Crystal, Space group, Case, expt., Functional, Remark, Result
RuTaPb2O6, #148, "Bi_Pb defect, 1 of 6 replaced", -, r2SCAN meta-GGA, -, a-axis length 5.713 Å; c 13.69 Å; average distance from the dopant site to its 12 nearest neighbors 2.805 Å; ΔV/V (per-atom volumes) 0.750 %
MoSrO4, #15, "Zr_Mo defect, 1 of 4 replaced", -, HSE06 hybrid DFT, -, a-axis length 5.512 Å; c 11.96 Å; average distance from the dopant site to its 4 nearest neighbors 1.997 Å; ΔV/V (per-atom volumes) 2.140 %
Ga2Ta3Zr, #42, -, -, r2SCAN meta-GGA, -, a-axis length 5.165 Å; lattice parameter b 9.070 Å; c 8.954 Å
TaCo3, I4/mmm, -, -, DFT (PBEsol), -, a-axis length 3.600 Å; c 7.263 Å
Ni10Sn3, P63/m, -, -, r2SCAN meta-GGA, -, a-axis length 6.999 Å; c 7.674 Å
Sn2Mg2Ca2Ba, #166, -, -, r2SCAN meta-GGA, -, a-axis length 5.084 Å; c 29.20 Å
TaCaNO2, #140, -, -, r2SCAN meta-GGA, -, a-axis length 5.457 Å; c 8.154 Å
Bi2Te3-type In2Te3, #166, -, "a = 4.27, c = 29.65 Å (tetradymite type, high-pressure phase)", r2SCAN+D3(BJ), -, a-axis length 4.267 Å; c 29.35 Å
Al4Au3MgCa2, #21, "In_Al defect (site 1 of 3), 1 of 12 replaced", -, r2SCAN meta-GGA, -, a-axis length 6.104 Å; lattice parameter b 6.098 Å; c 11.20 Å; average distance from the dopant site to its 4 nearest neighbors 2.732 Å; ΔV/V (per-atom volumes) 1.483 %
laitakarite (Bi4Se3), -, "Rh_Bi defect (6-fold site), 1 of 16 replaced", -, r2SCAN+D3(BJ), -, a-axis length 4.249 Å; c 39.70 Å; average distance from the dopant site to its 6 nearest neighbors 2.573 Å; ΔV/V (per-atom volumes) -3.397 %
MnLaOTe2, #12, "Sb_Te defect (3-fold site), 1 of 12 replaced", -, r2SCAN meta-GGA, not the ground state, a-axis length 12.30 Å; lattice parameter b 4.121 Å; c 9.166 Å; average distance from the dopant site to its 3 nearest neighbors 2.796 Å; ΔV/V (per-atom volumes) -0.511 %
orthorhombic PdSi, -, "Ga_Pd defect, 1 of 16 replaced", -, r2SCAN meta-GGA, -, a-axis length 5.577 Å; lattice parameter b 3.483 Å; c 6.128 Å; average distance from the dopant site to its 10 nearest neighbors 2.700 Å; ΔV/V (per-atom volumes) 0.821 %
ordered In0.6Al0.4As, #12, -, -, r2SCAN meta-GGA, -, a-axis length 13.01 Å; lattice parameter b 3.880 Å; c 9.650 Å
NbWIr3Co3, Amm2, "Rh substituting for Ir (site 1 of 2), 1 in 12", -, r2SCAN meta-GGA, -, a-axis length 4.310 Å; lattice parameter b 5.407 Å; c 9.213 Å; average distance from the dopant site to its 12 nearest neighbors 2.671 Å; ΔV/V (per-atom volumes) -0.143 %
B2 PdMn, -, -, "a = 3.16 Å (β, CsCl type, approximate)", r2SCAN meta-GGA, -, a-axis length 3.108 Å
BeCu2Br4, I-42m, "Se substituting for Br, 1 in 20", -, r2SCAN meta-GGA, -, a-axis length 5.680 Å; c 10.36 Å; average distance from the dopant site to its 3 nearest neighbors 2.234 Å; ΔV/V (per-atom volumes) 0.200 %
Cu2SiSSe2, Cmc21, "Al substituting for Si, 1 in 6", -, r2SCAN meta-GGA, -, a-axis length 11.41 Å; lattice parameter b 6.589 Å; c 6.254 Å; average distance from the dopant site to its 4 nearest neighbors 2.327 Å; ΔV/V (per-atom volumes) 0.538 %
chalcopyrite-type FeAgS2, -, -, "a = 5.64, c = 10.34 Å (lenaite, tetragonal)", r2SCAN meta-GGA, -, a-axis length 5.656 Å; c 10.39 Å
CaMg5As4, P-3m1, -, -, r2SCAN meta-GGA, -, a-axis length 4.304 Å; c 13.85 Å
Ag3Pt2, #139, -, -, r2SCAN meta-GGA, -, a-axis length 2.799 Å; c 20.83 Å; calculated density 14.53 g cm⁻³; mean nearest-neighbour (NN) spacing 2.799 Å; minimum interatomic distance 2.799 Å
Nb2VMo5, I4/mmm, -, -, r2SCAN meta-GGA, -, a-axis length 6.330 Å; c 6.336 Å
SrMgIn3, I-4m2, -, "a = 4.689, c = 12.629 Å (single crystal, single-crystal X-ray diffraction)", r2SCAN meta-GGA, -, a-axis length 4.696 Å; c 12.68 Å
NbLaBa2O6, #12, "Cd_Nb defect, 1 of 4 replaced", -, r2SCAN meta-GGA, -, a-axis length 10.55 Å; lattice parameter b 6.106 Å; c 6.181 Å; ΔV/V (per-atom volumes) 0.394 %
GdNaSe2, #166, "S_Se defect, x_S = 7.14%", -, DFT (PBEsol), -, a-axis length 4.121 Å; c 20.56 Å; average distance from the dopant site to its 6 nearest neighbors 2.886 Å; ΔV/V (per-atom volumes) -0.823 %
Ir5Cr, #123, "Ni_Ir defect (site 2 of 3), 1 of 45 replaced", -, r2SCAN meta-GGA, -, a-axis length 2.696 Å; c 11.31 Å; average distance from the dopant site to its 12 nearest neighbors 2.707 Å; ΔV/V (per-atom volumes) -0.400 %
Al5Ir4Nb, #123, -, -, r2SCAN meta-GGA, -, a-axis length 2.967 Å; c 15.96 Å; calculated density 11.78 g cm⁻³; mean nearest-neighbour (NN) spacing 2.610 Å; minimum interatomic distance 2.583 Å
Zr2BiNaO6, #146, "Sn_Bi defect, 1 of 4 replaced", -, HSE06 hybrid DFT, -, a-axis length 5.697 Å; c 14.40 Å; average distance from the dopant site to its 6 nearest neighbors 2.269 Å; ΔV/V (per-atom volumes) -1.083 %
ZnNb4Si, #124, "In_Si defect, 1 of 4 replaced", -, r2SCAN meta-GGA, -, a-axis length 6.272 Å; c 5.164 Å; average distance from the dopant site to its 10 nearest neighbors 2.746 Å; ΔV/V (per-atom volumes) 2.624 %
ZnBeI4, #5, -, -, HSE06+D3, -, a-axis length 6.279 Å; lattice parameter b 6.426 Å; c 11.57 Å
In3YN4, #221, "C_N defect (next to 6 In), x_C = 12.5%", -, r2SCAN meta-GGA, -, a-axis length 4.751 Å; average distance from the dopant site to its 6 nearest neighbors 2.369 Å; ΔV/V (per-atom volumes) 1.222 %
Ca6Sn2O, Fm-3m, "Pb substituting for Sn, 1 in 8", -, r2SCAN meta-GGA, -, a-axis length 9.840 Å; average distance from the dopant site to its 12 nearest neighbors 3.486 Å; ΔV/V (per-atom volumes) 0.211 %
Sn2Si4CGe5, #146, "Sb_Sn defect (next to 4 Ge), x_Sb = 25%", -, r2SCAN meta-GGA, -, a-axis length 6.722 Å; c 19.54 Å; average distance from the dopant site to its 4 nearest neighbors 2.564 Å; ΔV/V (per-atom volumes) 0.394 %